DFT results

We ran DFT (PBEsol) on VAu [P21/m] and found that its B$_{0}$ is 186 GPa.

We ran hybrid DFT (HSE06) on LiGaSe2 [I-42d] and found that its B$_{0}$ is 39 GPa.

We ran DFT (r2SCAN) on Na$_{2}$CaSnBr$_{6}$ [R3, No. 146] and found that its harmonic mean of the directional hole effective masses is 4.079 mₑ.

We ran PBEsol+DMFT on CoV [Pm$\bar{3}$m, No. 221] and found that its largest long-lived d-shell local moment in the paramagnetic state is 0.828 μB, its maximum equal-time d-shell moment is 1.985 μB and its mass enhancement m*/m is 2.252.

We ran rSCAN on ZnSiN2 [I-42d] (remark: doubtful: it includes the strain energy of another functional's geometry) and found that its formation enthalpy is -1.01 eV atom⁻¹.

When TaPd$_{2}$In [P4/mmm, No. 123] is calculated with r²SCAN+rVV10, the formation enthalpy is -0.38 eV atom⁻¹.

We ran DFT (PBEsol) on HfAl$_{2}$Mn$_{3}$ [P4/mmm, No. 123] ([100], [001] shear strain component = +3.6%) (remark: without LO-TO splitting) and found that its top zone-centre optical mode is 333 cm-1.

We ran r²SCAN+rVV10 on HfVNi$_{2}$Ge$_{4}$ [P4mm, No. 99] (remark: doubtful: it includes the strain energy of another functional's geometry) and found that its formation enthalpy is -0.37 eV atom⁻¹.

When Ba$_{3}$SnS$_{4}$ [Pmm2, No. 25] is calculated with HSE12s+SOC, the atomic volume is 31.2 Å3/atom.

We ran HSE06+D3 on Hf$_{2}$SnSe$_{6}$ [P$\bar{3}$m1, No. 164] (+1.5% equibiaxial strain in (0001)) and found that its unit-cell edge length a is 3.820 Å, its c-axis lattice parameter is 18.90 Å, its density ρ is 6.600 g/cm^3, its avg. NN distance r$_{NN}$ is 2.685 Å, its smallest first-neighbour distance of hafnium is 2.677 Å and its longest Hf–X distance (X = first-shell neighbor) is 2.678 Å.

We ran hybrid DFT (HSE06) on Mg$_{2}$GeO$_{4}$ [Imma, No. 74] and found that its electron band mass is 0.34 mₑ.

When In$_{3}$NAsSb [P3m1, No. 156] is calculated with DFT (r2SCAN), the formation enthalpy is 0.05 eV atom⁻¹.

When ZnSnBr$_{6}$ [R$\bar{3}$, No. 148] is calculated with DFT (PBEsol), the electron band mass is 0.27 mₑ.

When TaAu [P4/mmm] is calculated with DFT (r2SCAN) (remark: without LO-TO splitting), the top zone-centre optical mode is 149 cm-1.

When CeZn$_{2}$GaAl [Imm2, No. 44] is calculated with PET-OMat-S (machine-learned potential), the atomic volume is 19.2 Å3/atom.

We ran MEAM (force field) on D022 VNi$_{3}$ (+0.8% [001] uniaxial strain) and found that its atomic volume is 12.0 Å3/atom. Experiment gives unstrained VNi3 (I4/mmm) a volume of 11.31 Å³/atom (diffraction).